Computed values

At the DFT (PBE) level, trigonal In3GaAl2N6 in P3m1 shows a lattice parameter a of 3.362 Å, a unit-cell edge length c of 16.52 Å, a density of 5.669 g/cc, an average distance from each atom to its closest neighbor of 1.996 Å, a minimum first-shell distance around Ga of 1.950 Å and a maximum first-shell bond length around gallium of 2.032 Å.
According to DFT (PBEsol), trigonal Au2In6Sn in P-3m1 has a lattice parameter a of 4.668 Å, a unit-cell edge length c of 24.14 Å, a density of 8.758 g/cc and an average distance from each atom to its closest neighbor of 2.865 Å.
At the rVV10 level, NbSnTe4 in P3m1 (+0.75% biaxial strain in the (0001) plane) shows a lattice parameter a of 3.989 Å, a unit-cell edge length c of 13.70 Å, a density of 6.353 g/cc, an average distance from each atom to its closest neighbor of 2.932 Å, a minimum first-shell distance around Te of 2.885 Å and a maximum first-shell bond length around tellurium of 2.982 Å.
At the DFT (PBEsol) level, rhombohedral NiFe in R-3m (-0.5% uniaxial deformation along [0001]) shows a lattice parameter a of 2.475 Å, a unit-cell edge length c of 12.15 Å, a density of 8.855 g/cc, an average distance from each atom to its closest neighbor of 2.475 Å, a minimum first-shell distance around Fe of 2.475 Å and a maximum first-shell bond length around iron of 2.478 Å. In experiments on unstrained NiFe (tetrataenite, P4/mmm), the density is 8.28 g/cm³.
At the DFT (PBEsol) level, orthorhombic GaAl2As3 in Imm2 shows a lattice parameter a of 4.026 Å, a b of 12.06 Å, a unit-cell edge length c of 5.680 Å, a density of 4.195 g/cc, an average distance from each atom to its closest neighbor of 2.461 Å and a minimum first-shell distance around Ga of 2.467 Å.
According to DFT (PBE), PdCo3Si8 in R-3m (at 7.5 GPa) has a lattice parameter a of 3.771 Å, a unit-cell edge length c of 38.09 Å, a density of 5.392 g/cc, an average distance from each atom to its closest neighbor of 2.276 Å and a mean distance between the palladium site and the 8 closest atoms of 2.463 Å.
At the DFT (PBEsol) level, Ni5Ge3 in C2/c (at 20 GPa) shows a lattice parameter a of 10.37 Å, a b of 6.474 Å, a unit-cell edge length c of 6.081 Å, a density of 9.671 g/cc, an average distance from each atom to its closest neighbor of 2.306 Å and a minimum first-shell distance around Ge of 2.280 Å.
At the DFT (PBE) level, tetragonal manganese sulfide in I-4m2 ((001)-plane biaxial strain: -1%) shows a lattice parameter a of 3.878 Å, a unit-cell edge length c of 5.457 Å, a density of 3.520 g/cc, an average distance from each atom to its closest neighbor of 2.371 Å, a minimum first-shell distance around S of 2.371 Å and a maximum first-shell bond length around sulfur of 2.371 Å. In the lab, unstrained MnS (α, Fm-3m) shows a density of 3.99 g/cm³ (pycnometry).
According to DFT (PBEsol), monoclinic ordered Ga0.5Al0.5N in Pm ((100)-plane biaxial strain: -0.75%) has a lattice parameter a of 5.084 Å, a b of 2.903 Å, a unit-cell edge length c of 7.115 Å, a density of 5.916 g/cc, an average distance from each atom to its closest neighbor of 2.042 Å and a minimum first-shell distance around Ga of 2.068 Å.
At the DFT (PBE) level, rhombohedral SrAl2SnO6 in R32 shows a lattice parameter a of 5.317 Å, a unit-cell edge length c of 13.20 Å, a density of 5.493 g/cc and an average distance from each atom to its closest neighbor of 1.983 Å.
According to DFT (PBEsol), orthorhombic MoFe in Cmme (-1% uniaxial deformation along [100]) has a lattice parameter a of 3.072 Å, a b of 4.184 Å, a unit-cell edge length c of 8.240 Å, a density of 9.520 g/cc, an average distance from each atom to its closest neighbor of 2.484 Å and a minimum first-shell distance around Mo of 2.563 Å. Measurements on unstrained MoFe (P42/mnm) find a density of 9 g/cm³.
At the PBE+D3(BJ) level, trigonal ordered Sn0.5Ge0.5S1.75Se0.25 in P3m1 (pressurized to 4 GPa) shows a lattice parameter a of 3.519 Å, a unit-cell edge length c of 21.71 Å, a density of 4.894 g/cc, an average distance from each atom to its closest neighbor of 2.495 Å, a minimum first-shell distance around Sn of 2.533 Å and a maximum first-shell bond length around tin of 2.642 Å.
According to PBE+D3(BJ), monoclinic ordered WS0.5Se1.5 in P2/m ((001)-plane biaxial strain: -1%) has a lattice parameter a of 5.565 Å, a b of 3.216 Å, a unit-cell edge length c of 12.71 Å, a density of 9.297 g/cc, an average distance from each atom to its closest neighbor of 2.465 Å and a minimum first-shell distance around S of 2.399 Å.
According to DFT (PBE), trigonal ordered Cd0.25Hg0.25Zn0.5S in P3m1 (pressurized to 2 GPa) has a lattice parameter a of 3.966 Å, a unit-cell edge length c of 13.23 Å, a density of 5.273 g/cc, an average distance from each atom to its closest neighbor of 2.409 Å, a minimum first-shell distance around Zn of 2.326 Å and a maximum first-shell bond length around zinc of 2.396 Å.
At the DFT (PBEsol) level, hexagonal nickel selenide in P63/mmc ((0001)-plane biaxial strain: -2%) shows a lattice parameter a of 3.579 Å, a unit-cell edge length c of 5.217 Å, a density of 7.898 g/cc, an average distance from each atom to its closest neighbor of 2.444 Å, a minimum first-shell distance around Se of 2.444 Å and a maximum first-shell bond length around selenium of 2.444 Å. As measured, unstrained NiSe (NiAs type, P63/mmc) has a = 3.7, c = 5.3 Å. As measured, unstrained NiSe (hexagonal, P63/mmc) has a density of 7.2 g/cm³ (298 K).
At the DFT (PBEsol) level, orthorhombic OsSnO in Pmn21 shows a lattice parameter a of 2.893 Å, a b of 5.132 Å, a unit-cell edge length c of 6.284 Å, a density of 11.56 g/cc, an average distance from each atom to its closest neighbor of 2.111 Å and a minimum first-shell distance around O of 2.057 Å.
At the DFT (PBEsol) level, copper shows a lattice parameter a of 3.576 Å, a density of 9.229 g/cc and an average distance from each atom to its closest neighbor of 2.529 Å. Experiment gives it a = 3.61 Å (cubic) and a density of 8.9 g/cm³ (fcc).
According to DFT-LDA, orthorhombic ordered Ge1.5Si1.5N4 in Imm2 has a lattice parameter a of 5.594 Å, a b of 5.618 Å, a unit-cell edge length c of 7.933 Å, a density of 5.517 g/cc, an average distance from each atom to its closest neighbor of 1.842 Å and a minimum first-shell distance around Ge of 1.840 Å.
According to DFT (PBE), tetragonal ZrTi3NbN5 in I4mm ((001)-plane biaxial strain: +3%) has a lattice parameter a of 3.185 Å, a unit-cell edge length c of 21.51 Å, a density of 6.053 g/cc, an average distance from each atom to its closest neighbor of 2.103 Å, a minimum first-shell distance around Ti of 2.050 Å and a maximum first-shell bond length around titanium of 2.252 Å.
At the DFT-LDA level, orthorhombic ordered Ba0.5Sr0.5ZrO3 in Pmm2 (-1.2% uniaxial deformation along [001]) shows a lattice parameter a of 4.134 Å, a b of 8.265 Å, a unit-cell edge length c of 4.096 Å and a density of 5.973 g/cc.
At the DFT (PBEsol) level, monoclinic In6Se7 in P21/m ((100)-plane biaxial strain: -0.75%) shows a lattice parameter a of 9.460 Å, a b of 4.039 Å, a unit-cell edge length c of 17.37 Å, a density of 6.317 g/cc, an average distance from each atom to its closest neighbor of 2.718 Å and a minimum first-shell distance around Se of 2.654 Å. Experimentally, In6Se7 (P21/m) has a = 9.433 Å (on the paper's own axes).
According to DFT (PBE), a 2D form of WReS3Se (uniaxial strain of -3% in the sheet plane, transverse to the shortest primitive vector) has a lattice parameter a of 3.304 Å, a b of 5.391 Å, an average distance from each atom to its closest neighbor of 2.411 Å, a thickness between the outermost atoms of 3.355 Å, a minimum first-shell distance around Se of 2.505 Å and a maximum first-shell bond length around selenium of 2.564 Å.
At the DFT (PBE) level, hexagonal TaW5N6 in P-6m2 shows a lattice parameter a of 2.884 Å, a unit-cell edge length c of 17.35 Å, a density of 15.73 g/cc and an average distance from each atom to its closest neighbor of 2.198 Å.
At the DFT (PBEsol) level, AuIn4 in C2/m shows a lattice parameter a of 6.177 Å, a b of 3.567 Å, a unit-cell edge length c of 11.11 Å, a density of 9.045 g/cc, an average distance from each atom to its closest neighbor of 2.931 Å and a conventional unit cell angle β of 100.2 deg.
At the DFT (PBEsol) level, rhodium (pressurized to 3 GPa) shows a lattice parameter a of 3.771 Å, a density of 12.75 g/cc, an average distance from each atom to its closest neighbor of 2.666 Å, a minimum first-shell distance around Rh of 2.666 Å, a maximum first-shell bond length around rhodium of 2.666 Å and a ΔV/V0 of -0.981 %. Measurements on Rh (Fm-3m) at ambient pressure find a = 3.803 Å (296 K, X-ray diffraction). Measurements on Rh (cubic, Fm-3m) at ambient pressure find a density of 12.4 g/cm³.
According to r2SCAN meta-GGA, orthorhombic Hf4ZrCN4 in Imm2 has a lattice parameter a of 3.222 Å, a b of 4.550 Å, a unit-cell edge length c of 16.10 Å, a density of 12.29 g/cc, an average distance from each atom to its closest neighbor of 2.252 Å and a minimum first-shell distance around C of 2.236 Å.
According to r2SCAN meta-GGA, tetragonal Ba3Sn2 in P43212 (-1% uniaxial deformation along [001]) has a lattice parameter a of 6.685 Å, a unit-cell edge length c of 17.88 Å, a density of 5.399 g/cc, an average distance from each atom to its closest neighbor of 3.336 Å, a minimum first-shell distance around Sn of 2.972 Å and a maximum first-shell bond length around tin of 2.972 Å.
At the DFT (PBE) level, orthorhombic TiNbGe4 in F222 ((001)-plane biaxial strain: -1.5%) shows a lattice parameter a of 4.977 Å, a b of 8.570 Å, a unit-cell edge length c of 8.943 Å, a density of 7.510 g/cc, an average distance from each atom to its closest neighbor of 2.649 Å and a minimum first-shell distance around Nb of 2.670 Å.
At the DFT (PBE) level, orthorhombic Pr2Fe3Ga9 in Cmcm shows a lattice parameter a of 12.91 Å, a b of 7.513 Å and a unit-cell edge length c of 9.853 Å.
At the PBE+U level, tetragonal EuFe4Ge2 in P42/mnm shows a lattice parameter a of 8.013 Å and a unit-cell edge length c of 3.443 Å.
According to r2SCAN+D3(BJ), trigonal Mo3ReS5Se3 in P3m1 (+2.4% uniaxial deformation along [11-20]) has a lattice parameter a of 3.222 Å, a unit-cell edge length c of 24.91 Å, a density of 6.372 g/cc, an average distance from each atom to its closest neighbor of 2.433 Å, a minimum first-shell distance around Re of 2.365 Å and a maximum first-shell bond length around rhenium of 2.531 Å.
According to DFT (PBE), WHfO4 in Cmmm (-1.2% biaxial strain in the (001) plane) has a lattice parameter a of 6.742 Å, a b of 6.914 Å, a unit-cell edge length c of 3.110 Å, a density of 9.767 g/cc, an average distance from each atom to its closest neighbor of 2.036 Å and a minimum first-shell distance around W of 2.004 Å.